[DFT (r2SCAN)] rock-salt YC (311): work function φ = 2.76 eV
[DFT (r2SCAN)] Hg2BeTe3 (mercury beryllium telluride) (space group Cc, monoclinic), temperature: 300: κ_L along c at 300 K (r2SCAN-BTE) = 0.84 W/m·K
[DFT (r2SCAN)] intermetallic Ti2VMo2 (space group R-3m, rhombohedral) (remark: the magnetic order is undecided): maximum atomic magnetic moment μ_max = 0.30 Bohr magnetons, spontaneous magnetization = 0.09 T, abs(P(E_F)) = 0.00 %
[AMSET without the carriers' screening of phonons (r2SCAN's bands fitted to HSE06's, with spin-orbit coupling)] Mg2CdO3 (magnesium cadmium oxide) (space group P-3m1, trigonal): electron mobility at 900 K (AMSET) = 13 cm²/(V s), peak n-type thermoelectric power factor S²σ at 900 K from AMSET = 2.1 μW/(cm K²), AMSET-predicted Seebeck coefficient α at 900 K for 10¹⁹ cm⁻³ electron doping = -272 uV/K, peak n-type ZT at 900 K with an assumed lattice thermal conductivity = 0.16, AMSET electron mobility along the second-best axis at 900 K = 12 cm²/(V s), intrinsic electron–polar-phonon scattering rate at 900 K = 371.3 per ps
[Ziman's formula (on r2SCAN's electron-phonon coupling, with PBEsol's spin-orbit correction)] Hf2CdN (hafnium cadmium nitride) (space group P6_3/mmc, hexagonal): temperature coefficient of the phonon-limited resistivity at 300 K (r2SCAN, with any spin-orbit correction) = 0.379 % per K
[HSE06 with spin-orbit coupling where it matters, at 300 K] SbCl3F2 (space group I-4, tetragonal): electron density-of-states effective mass (HSE06) = 0.76 m_e
[hybrid DFT (HSE06)] KLi2P (potassium lithium phosphide) (space group Pmmn, orthorhombic): computed E_g (direct) = 1.75 eV
[DFT (r2SCAN)] KFe2As2 (potassium iron arsenide) (space group I4/mmm, tetragonal): bulk modulus = 36 GPa; vs lab value: bulk modulus 40 GPa (tetragonal ThCr2Si2-type, powder, 300 K, high-pressure synchrotron XRD)
[r2SCAN's bands fitted to HSE06's (with spin-orbit coupling)] Tl2ThTe3 (thallium thorium telluride) (space group C2/m, monoclinic): HSE06+SOC band gap of the bands used = 1.60 eV
[hybrid DFT (HSE06)] Mg3MoN4 (space group Pmn21): computed bandgap energy = 4.34 eV
[DFT (r2SCAN)] ordered Hf0.2Zr0.8N (space group I4/m, tetragonal): ρ = 8.52 g/cm3, energy relative to the most stable decomposition products = 30 meV per atom, energy of cohesion = 7.24 eV atom⁻¹, N(E_F) = 0.32 per eV per atom
[hybrid DFT (HSE06)] Y3InO6 (yttrium indium oxide) (space group Cmc2_1, orthorhombic): computed bandgap energy = 4.04 eV; vs lab value: Y1.5In0.5O3 (alloy, Ia-3): band gap 4.7 eV (film, UV-vis transmission)
[r2SCAN+U] NaCrF4 (sodium chromium fluoride) (space group P2_1/c, monoclinic): formation enthalpy = -3.07 eV atom⁻¹
[DFT-PBEsol] Rb3Ta(O2)4 (space group I-42m, tetragonal): volume = 16.6 Å³/atom; vs lab value: volume 16.76 Å³/atom (diffraction)
[Boltzmann equation in r2SCAN] Zn2As2O7 (space group C2/c): coherence fraction κ_C/(κ_P + κ_C) at 300 K from r2SCAN BTE calculations = 21.89 %, lattice thermal conductivity anisotropy ratio κ_max/κ_min at 300 K (BTE, r2SCAN) = 1.65, r2SCAN BTE phonon thermal conductivity κ_ph in the direction of poorest heat conduction at 300 K = 1.85 W/m·K, mean relative phonon linewidth at 300 K (BTE, r2SCAN) = 4.16 %, isotropic average of the lattice thermal conductivity at 300 K at the r2SCAN level = 2.41 W/m·K
[DFT (r2SCAN)] intermetallic Ca2Ir3Al9 (space group Cmcm, orthorhombic): ħω_p (r²SCAN) = 3.38 eV, electrical resistivity of a square nanowire 8 nm wide at 300 K (r2SCAN) = 44.5 uOhm cm, phonon contribution to the electrical resistivity at 77 K (Ziman formula) = 4.73 uOhm cm, τ_Drude (300 K, r2SCAN) = 12.3 fs, phonon-limited temperature coefficient of resistivity α (r2SCAN, 300 K) = 0.381 % per K, r2SCAN electrical resistivity anisotropy ratio (max/min) = 3.00
[Boltzmann equation in r2SCAN] Ni2V2O7 (nickel vanadium oxide) (space group P2_1/c, monoclinic): coherence fraction κ_C/(κ_P + κ_C) at 300 K from r2SCAN BTE calculations = 5.44 %, mean relative phonon linewidth at 300 K (BTE, r2SCAN) = 1.41 %
[DFT-PBEsol] intermetallic ZrCu4Ag (100) (space group F-43m, cubic): work function φ = 4.59 eV
[DFT (r2SCAN)] Ag2CdSiS4 (space group Pc, monoclinic): r2SCAN-calculated ε_inf = 5.81
[anisotropic Eliashberg theory in r2SCAN] intermetallic Ti2NbAl (space group Cmcm, orthorhombic): r2SCAN superconducting critical temperature from the anisotropic Eliashberg equations with any spin–orbit coupling (SOC) correction applied = 1.1 K
[DFT (r2SCAN)] intermetallic TbNiGa4 (space group Cmcm, orthorhombic): volume = 16.8 Å³/atom
[Boltzmann equation in r2SCAN+rVV10] ordered CdTe0.75Se0.25 (space group Pmm2, orthorhombic): coherence fraction κ_C/(κ_P + κ_C) at 300 K from r2SCAN BTE calculations = 3.05 %, lattice thermal conductivity anisotropy ratio κ_max/κ_min at 300 K (BTE, r2SCAN) = 1.13, r2SCAN BTE phonon thermal conductivity κ_ph in the direction of poorest heat conduction at 300 K = 3.47 W/m·K, mean relative phonon linewidth at 300 K (BTE, r2SCAN) = 3.10 %, mean phonon thermal conductivity κ_ph at 300 K calculated using r2SCAN with van der Waals corrections = 3.66 W/m·K
[Boltzmann equation in r2SCAN] InAl2F9 (indium aluminum fluoride) (space group P-3c1, trigonal), temperature: 300, grain: 20: average κ_L at 300 K (BTE, r2SCAN) = 4.93 W/m·K, r2SCAN BTE phonon thermal conductivity κ_ph in the direction of poorest heat conduction at 300 K = 4.02 W/m·K, lattice thermal conductivity anisotropy ratio κ_max/κ_min at 300 K (BTE, r2SCAN) = 1.68, mean relative phonon linewidth at 300 K (BTE, r2SCAN) = 1.94 %, coherence fraction κ_C/(κ_P + κ_C) at 300 K from r2SCAN BTE calculations = 10.88 %, direction-averaged κ_L (r2SCAN, 300 K, 20 nm grains) = 2.51 W/m·K
[DFT (r2SCAN)] Ca2Ni3O8 (space group C2/m): r2SCAN-calculated ε_inf = 7.14